Within PBE, KNaTiO3 (C2/c) (-1.5% uniaxial strain along [010]) is found to have a computed electronic band gap of 3.7 eV.

Within LDA, Ta10Ge3Si3 (Fmm2) (+2.4% uniaxial strain along [100], other dimensions held) is found to have a computed electronic band gap of 0.0 eV.

Within SCAN, SnSiO4 (P6_3mc) is found to have a computed electronic band gap of 3.5 eV.

Within WC, orthorhombic PbCl2 (remark: doubtful: the k-points may have missed a band edge, or a crossing of bands) is found to have a computed electronic band gap of 3.7 eV. In experiments on it, the band gap is 4.86 eV (orthorhombic, 5 K, from n=1 and n=2 excitons, assumed hydrogenic, exciton series).

GaInAsSb (P3m1) (+0.75% biaxial strain in the (0001) plane) was studied in HSEsol, where its computed electronic band gap equals 0.0 eV.

Within HSE06, ScGaAl2N4 (P-42m) (pressurized to 15 GPa) is found to have a computed electronic band gap of 4.4 eV.

Cd4Zn2S5Te (P3m1) (pressurized to 1 GPa) was studied in PBE0+D4, where its computed electronic band gap equals 1.8 eV.

Within r2SCAN, MgZr2N3Br (P4/mmm) is found to have a computed electronic band gap of 0.0 eV.

Within PBEsol, HfSiO4 (Pmc2_1) is found to have a computed electronic band gap of 4.9 eV. In the lab, HfSiO4 (amorphous) shows a band gap of 6.0 eV.

Within B3LYP, 2H-ScCuO2 (P63/mmc) (+2.4% biaxial strain in the (10-10) plane, other dimensions held) is found to have a computed electronic band gap of 4.1 eV. Experimentally, unstrained ScCuO2 (3-layer polytype, R-3m) has an optical gap of 3.88 eV (powder, UV-vis absorption spectra).

Within r2SCAN+D4, In3PAsSb (P3m1) ([1-100], [0001] shear strain component = +1.5%) is found to have a computed electronic band gap of 0.0 eV.

Within r2SCAN, HfZrO4 (P-4m2) (-0.5% biaxial strain in the (110) plane) is found to have a computed electronic band gap of 4.8 eV.

Within GW (G0W0 from PBE), zinc-blende BP (F-43m) (+3% uniaxial strain along [111]) is found to have a computed electronic band gap of 1.9 eV. When unstrained BP (F-43m) is measured, the band gap is 2.0 eV (298 K).

As2AlN3 (R3) was studied in PBEsol, where its computed electronic band gap equals 0.0 eV.

Within r2SCAN, an atomically thin sheet of HfPtS2Te2 (+3% in-plane uniaxial strain perpendicular to the shortest lattice vector, other dimensions fixed) (remark: doubtful: the gap is so narrow that the bands may be crossed or inverted) is found to have a computed electronic band gap of 0.1 eV.

An atomically thin sheet of InGaSe2 was studied in HSE06, where its computed electronic band gap equals 2.3 eV.

A sheet of BiSbS3 was studied in HSE06, where its computed electronic band gap equals 1.4 eV.

Within LDA, Hf2CoPd3Si4 (C222) is found to have a computed electronic band gap of 0.0 eV.

Ir2AgCuAl12 (P3m1) was studied in rSCAN, where its computed electronic band gap equals 0.0 eV.

Within HSE06@PBE, InBN2 (Pmma) is found to have a computed electronic band gap of 1.4 eV.

LaVO3 (Pm-3m) was studied in HSE06, where its computed electronic band gap equals 0.0 eV. As measured, LaVO3 (Pnma) has a band gap of 1.1 eV (optical spectroscopy).

Se (Pmma) (-1.2% biaxial strain in the (100) plane) was studied in vdW-DF2, where its computed electronic band gap equals 0.0 eV. Experiment gives unstrained Se (trigonal) a band gap of 1.8 eV (300 K, direct).

Within PBEsol, Sn3GeTe3Se (R3m) (biaxially strained by -1% in the (0001) plane) is found to have a computed electronic band gap of 0.0 eV.

Within HSE06@PBE, Pb8Cd2S5Te5 (Cm) (-1% uniaxial strain along [100]) is found to have a computed electronic band gap of 1.2 eV.